Calculations on Ti₆O₁₃H₂ in #12 with r²SCAN+rVV10 yield a magnetization M of 0.0 μB/atom.
Calculations on GdLiSe₂ in #166 with r2SCAN meta-GGA yield a shear modulus G of 25 GPa and a modulus of elasticity of 63 GPa.
Calculations on BiRuTcO6 in R3 with r2SCAN meta-GGA yield a largest local moment of 1.29 Bohr magnetons and a net magnetization of 0.00 T.
With r²SCAN with spin-orbit coupling, we obtain for AsSeS in #152 a valley splitting energy at the top of the valence band with the r2SCAN meta-GGA of 5 meV.
Calculations on Bi₂Mg₂Ba in #164 with HSEsol yield a calculated energy band gap of 1.1 eV.
Calculations on Ni₃LiO₆ in #146 with r²SCAN+U yield a largest local moment of 1.11 Bohr magnetons, a net magnetization of 0.13 T and an abs((N_↑ − N_↓)/(N_↑ + N_↓)) at EF of 100 %.
With r²SCAN+rVV10, we obtain for Lu₂NaRbSe₄ in #166 a magnetization M of 0.0 μB/atom.
Calculations on SnLa₂Na₂Se₅ in #12 with r²SCAN+rVV10 yield a V/N of 28 Å^3/atom.
With r²SCAN+U, we obtain for ThCrMnSrO₆ in #2 a formation energy of -3.0 eV atom⁻¹.
Calculations on ZrNH in #216 with r2SCAN meta-GGA yield a V/N of 10 Å^3/atom.
Calculations on Li2WO4 in Fddd with DFT (PBE) yield a V/N of 16 Å^3/atom. As measured, Li2WO4 (C2/c) has a volume of 10.36 Å³/atom (diffraction).
Calculations on Au₇BaAs in #129 with r2SCAN meta-GGA yield a formation energy of -0.3 eV atom⁻¹.